Computed values

Calculations on intermetallic Ti$_{2}$Pd$_{2}$Au (Cmcm) with DFT (PBEsol) yield a calculated density of 10.80 g cm⁻³, an E$_{hull}$ (compound itself excluded from the hull) of 23 meV per atom and a total DOS at the Fermi energy of 0.79 per eV per atom.

Calculations on dolomite-type BaTi(BO$_{3}$)$_{2}$ with HSE06 hybrid DFT yield a magnetic moment of 0.00 μB/atom.

Calculations on Li$_{2}$MgZrO$_{4}$ (lithium magnesium zirconium oxide) (I-4m2) with r2SCAN meta-GGA yield a ΔH$_{f}$ of -2.95 eV atom⁻¹.

Calculations on Fe6CoGe (R-3m) with r2SCAN meta-GGA yield a rigidity modulus of 85 GPa and an elastic modulus (E) of 220 GPa.

Calculations on Y$_{4}$NiS$_{3}$ (yttrium nickel sulfide) (P2/c) with r2SCAN meta-GGA yield a calculated density of 4.91 g cm⁻³, an E$_{hull}$ (compound itself excluded from the hull) of 28 meV per atom, a cohesive energy of the solid of 5.53 eV atom⁻¹ and a total DOS at the Fermi energy of 0.40 per eV per atom.

Calculations on the (010) facet of Y$_{2}$Ge$_{3}$ (yttrium germanide) (Immm) with r2SCAN meta-GGA yield a γ$_{surf}$ of 0.86 J m-2.

Calculations on Ag$_{3}$GeS$_{4}$ (I-42m) with r2SCAN meta-GGA yield a rigidity modulus of 14 GPa and an elastic modulus (E) of 38 GPa.

With HSE06 hybrid DFT, we obtain for Hg(OH)F (P2$_{1}$2$_{1}$2$_{1}$) a computed direct gap E$_{g}$^dir of 3.40 eV, a calculated density of 7.28 g cm⁻³ and an E$_{hull}$ (compound itself excluded from the hull) of -47 meV per atom.

Calculations on the (10-14) facet of Cs$_{4}$BaI$_{5}$ (cesium barium iodide) (R-3m) with r2SCAN meta-GGA yield a work function φ of 2.03 eV.

Calculations on LaCu3Al2 (Cmmm) with r2SCAN meta-GGA yield a computed bandgap energy of 0.00 eV.

Calculations on Sc4Se3S (Cmmm) with isotropic Eliashberg theory in PBEsol yield a superconducting critical temperature T$_{c}$ from the isotropic Eliashberg equations of 0.9 K.

With r²SCAN+U+rVV10, we obtain for Fe$_{9}$Ti$_{7}$O$_{24}$ (iron titanium oxide) (P1) (remark: the magnetic order is undecided) a magnetic moment of 0.70 μB/atom.

With Boltzmann equation in r²SCAN+rVV10, we obtain for RbBi4Se7 (C2/m) a wave-like tunneling fraction of the lattice thermal conductivity at 300 K from the Boltzmann transport equation with r2SCAN of 29.88 %, a max/min LTC anisotropy at 300 K (DFT-r2SCAN + BTE) of 2.91, a smallest principal value of the lattice thermal conductivity tensor at 300 K from the Boltzmann transport equation with r²SCAN of 0.40 W/(m·K), a r2SCAN Boltzmann-equation mean phonon linewidth relative to frequency at 300 K of 5.10 % and a direction-averaged lattice contribution to the thermal conductivity at 300 K from Boltzmann transport theory at the r2SCAN level of 0.69 W/(m·K).

Calculations on intermetallic Mn$_{4}$RuAl$_{5}$ (P4/m) with r2SCAN meta-GGA yield a computed bandgap energy of 0.00 eV.

Calculations on MgNiP$_{4}$O$_{12}$ (C2/c) with r²SCAN+U, from the elastic constants yield a longitudinal elastic wave velocity of the polycrystalline aggregate of 6.49 km/s, a polycrystalline shear wave velocity v$_{s}$ of 3.84 km/s and a Θ$_{D}$ (elastic) of 553 K.

Calculations on Pb$_{4}$SeS$_{3}$ (R-3m) with r²SCAN+rVV10 yield a ΔH$_{f}$ of -0.67 eV atom⁻¹.

Calculations on Ti$_{2}$PTe$_{2}$ (R-3m) with r2SCAN meta-GGA yield a Fermi velocity (RMS average) of 4.76 10⁵ m/s, an ω$_{p}$ (E ∥ a) of 3.80 eV, an unscreened plasma frequency along b of 3.80 eV, an intraband plasma frequency for c-axis polarisation of 2.01 eV and an average in-plane plasma frequency (r2SCAN) of 3.80 eV.

With r²SCAN+rVV10, we obtain for the (021) facet of Ca$_{3}$YTi$_{4}$O$_{12}$ (calcium yttrium titanium oxide) (Pm) a γ$_{surf}$ of 1.70 J m-2.

Calculations on Fe$_{4}$CoB$_{2}$P (I4/mcm) with r2SCAN meta-GGA yield a largest atom-resolved magnetic moment of 2.12 μ_B, a saturation magnetisation μ_0M_s of 1.44 T, a magnitude of the spin polarisation of the Fermi-level density of states of 54 % and an energy of the lowest non-ferromagnetic order relative to the ferromagnetic state of 6 meV per magnetic atom. When Fe4CoB2P (alloy, tetragonal Cr5B3 type, I4/mcm) is measured, the saturation moment per atom is 0.8387 μB (5 K, SQUID magnetometry).

Calculations on La3Cu2Sn3 (Cmcm) with r2SCAN meta-GGA (remark: the magnetic order is undecided) yield a largest atom-resolved magnetic moment of 0.18 μ_B, a saturation magnetisation μ_0M_s of 0.00 T, a magnitude of the spin polarisation of the Fermi-level density of states of 0.00 % and an energy of the lowest non-ferromagnetic order relative to the ferromagnetic state of -2 meV per magnetic atom.

With r2SCAN meta-GGA, we obtain for Sr$_{4}$IrO$_{6}$ (strontium iridium oxide) (R-3c) a computed bandgap energy of 0.16 eV.

Calculations on antiperovskite Ca3TlN with Ziman's formula (on r²SCAN's electron-phonon coupling, with PBEsol's spin-orbit correction) yield a phonon-limited (1/ρ)(dρ/dT) at T = 300 K of 0.359 % per K.

Calculations on Ba$_{2}$TaN$_{3}$ (barium tantalum nitride) (C2/c) with r2SCAN meta-GGA yield a bulk modulus of 66 GPa.

With G0W0 from HSE06 with spin-orbit coupling, we obtain for zinc-blende InBi a signed inversion gap at the G0W0 level (negative when bands are inverted) of -2.19 eV and a class margin from G₀W₀ quasiparticle energies of 2.19 eV.